Calculated properties

Within revPBE, rock-salt NV is found to have a volume per atom of 8.9 A^3/atom. In the lab, it shows a volume of 8.79 Å³/atom (diffraction).

Within DFT-r2SCAN, orthorhombic perovskite FeO3Tb is found to have a volume per atom of 11.3 A^3/atom. Experiment gives FeO3Tb (Pnma) a volume of 11.39 Å³/atom (diffraction).

Within DFT-HSE06, monoclinic CdGe2Na2Se6 in Cc, #9 is found to have a volume per atom of 28.4 A^3/atom. When CdGe2Na2Se6 (Cc) is measured, the volume is 27.11 Å³/atom (296 K, diffraction).

Within vdW-DF-cx, hexagonal Pb3Zr5 in P63/mcm, #193 is found to have a volume per atom of 23.0 A^3/atom. Experiment gives Pb3Zr5 (P63/mcm) a volume of 23.04 Å³/atom (diffraction).

alpha-P2Zn3 was studied in DFT-r2SCAN, where its volume per atom equals 18.3 A^3/atom. When P2Zn3 (P42/nmc) is measured, the volume is 18.59 Å³/atom (diffraction).

Within rVV10, cubic BaSnO3 in Pm-3m is found to have a volume per atom of 14.7 A^3/atom. Experiment gives BaSnO3 (Pm-3m) a volume of 13.87 Å³/atom (diffraction).

Within rVV10, orthorhombic perovskite LaO3Sc is found to have a volume per atom of 13.7 A^3/atom. In the lab, it shows a volume of 13.31 Å³/atom (diffraction).

sillenite-type Bi12O20Si was studied in AM05, where its volume per atom equals 15.8 A^3/atom. Experiment gives it a volume of 15.63 Å³/atom (diffraction).

Within r2SCAN0, berthierite (FeS4Sb2) is found to have a volume per atom of 23.0 A^3/atom. As measured, it has a volume of 21.77 Å³/atom (diffraction).

Within DFT-r2SCAN, half-Heusler PtSbY is found to have a volume per atom of 23.8 A^3/atom. Experimentally, it has a volume of 23.05 Å³/atom (diffraction).

chalcopyrite CdP2Sn was studied in optB86b-vdW, where its volume per atom equals 25.6 A^3/atom.

Within B3LYP, hexagonal Br3CsMn in P63/mmc, #194 is found to have a volume per atom of 37.1 A^3/atom. Experimentally, it has a volume of 32.76 Å³/atom (diffraction).

orthorhombic In2Te3 in Imm2, #44 was studied in r2SCAN0, where its volume per atom equals 36.8 A^3/atom. In the lab, In2Te3 (F-43m) shows a volume of 35.18 Å³/atom (diffraction).

wolframite-type MgWO4 in P2/c was studied in r2SCAN, at 300 K with vibrations, where its volume per atom equals 11.1 A^3/atom. Measurements on it find a volume of 10.98 Å³/atom (diffraction).

Cs2CdGe3Se8 in P212121 was studied in vdW-DF3-opt2, where its volume per atom equals 30.6 A^3/atom. Measurements on it find a volume of 31.10 Å³/atom (293 K, diffraction).

cubic InPd2Zr in Fm-3m, #225 was studied in HSE06+D3, where its volume per atom equals 16.9 A^3/atom.

Rb3Ta2AsS11 in Cc was studied in RPBE (remark: it relaxed far from the starting structure), where its volume per atom equals 33.2 A^3/atom. Experimentally, Rb3Ta2AsS11 (Cc) has a volume of 25.67 Å³/atom (100 K, diffraction).

α-La2S3 was studied in rev-vdW-DF2, where its volume per atom equals 24.7 A^3/atom. In experiments on La2S3 (Pnma), the volume is 25.78 Å³/atom (diffraction).

Within PET-OMATPES (a learned potential that was trained on r2SCAN), at its own relaxed structure and not DFT's, Heusler GaMnRu2 in Fm-3m, #225 is found to have a volume per atom of 13.3 A^3/atom.

Within PBE+D3, monoclinic Ba3Se9Ta2 in P21/c, #14 is found to have a volume per atom of 27.8 A^3/atom. As measured, it has a volume of 28.37 Å³/atom (273 K, diffraction).

smithsonite (CO3Zn) in R-3c, #167 was studied in DFT-r2SCAN, where its volume per atom equals 9.3 A^3/atom. Measurements on it find a volume of 9.39 Å³/atom (diffraction).

B1 CTa was studied in r2SCAN-L, where its volume per atom equals 11.2 A^3/atom. Measurements on CTa (Fm-3m) find a volume of 11.04 Å³/atom (diffraction).

Within DFT-PBE, Ni2In-type GaMnPt is found to have a volume per atom of 15.1 A^3/atom. In experiments on it, the volume is 15.08 Å³/atom (diffraction).

cubic SeZn was studied in PBE0, where its volume per atom equals 23.1 A^3/atom. In experiments on it, the volume is 22.55 Å³/atom (diffraction).

Within OFR2, gamma-N4Sn3 is found to have a volume per atom of 13.2 A^3/atom.

infinite-layer LaNiO2 was studied in HSEsol, where its volume per atom equals 12.8 A^3/atom.

orthorhombic B4Mn3 in Immm, #71 was studied in LAK, where its volume per atom equals 8.5 A^3/atom. In experiments on it, the volume is 8.24 Å³/atom (diffraction).

cubic Yb in Fm-3m, #225 was studied in PBE+D3, where its volume per atom equals 33.0 A^3/atom. Experimentally, Yb (P63/mmc) has a volume of 41.63 Å³/atom (diffraction).

Within SCAN, orthorhombic Ag2GeS3 in Cmc21, #36 is found to have a volume per atom of 22.2 A^3/atom. When Ag2GeS3 (Cmc21) is measured, the volume is 22.06 Å³/atom (diffraction).

B2 RhSc was studied in rev-vdW-DF2, where its volume per atom equals 16.4 A^3/atom. In experiments on RhSc (Pm-3m), the volume is 16.45 Å³/atom (diffraction).

trigonal Na2O3S in P-3, #147 was studied in DFT-r2SCAN, where its volume per atom equals 13.1 A^3/atom. Experimentally, it has a volume of 13.10 Å³/atom (diffraction).

Th3N4 in R-3m was studied in DFT (LDA), where its volume per atom equals 16.2 A^3/atom. As measured, it has a volume of 16.96 Å³/atom (diffraction).